{"formula": "ordered GeSe0.875S0.125", "sg": "P-1, #2", "xc": "HSE06", "calculated band gap [eV]": 1.4}
{"formula": "CsHgTl4", "sg": "P-6m2, #187", "xc": "r2SCAN", "calculated band gap [eV]": 0.0}
{"formula": "InAsSe", "sg": "Pnma, #62", "xc": "rev-vdW-DF2", "calculated band gap [eV]": 0.6}
{"formula": "LuAsO4", "sg": "I4_1/amd, #141", "xc": "TASK", "calculated band gap [eV]": 5.8}
{"formula": "ZnInAsTe", "sg": "R3m", "xc": "G0W0 with spin-orbit coupling", "calculated band gap [eV]": 0.9}
{"formula": "chalcopyrite CuAlSe2", "sg": "I-42d", "xc": "B3LYP", "calculated band gap [eV]": 2.4, "observed": "band gap = 2.61 eV (diffuse reflectance)"}
{"formula": "CdZn2Te3", "sg": "Cc, #9", "xc": "DD-RSH-CAM with spin-orbit coupling", "calculated band gap [eV]": 2.1}
{"formula": "K12Au5Bi", "sg": "Immm, #71", "xc": "r2SCAN", "calculated band gap [eV]": 0.0}
{"formula": "MgAl2Te4", "sg": "I-4, #82", "xc": "DD-RSH-CAM with spin-orbit coupling", "calculated band gap [eV]": 3.1}
{"formula": "BiSnO2Br", "sg": "I4mm, #107", "xc": "HSE06+D3", "calculated band gap [eV]": 2.1}
{"formula": "chalcopyrite MgSnP2", "xc": "HSE06", "calculated band gap [eV]": 2.1}
{"formula": "Y4GaTe3", "sg": "P2/c", "xc": "r²SCAN+rVV10", "calculated band gap [eV]": 0.0}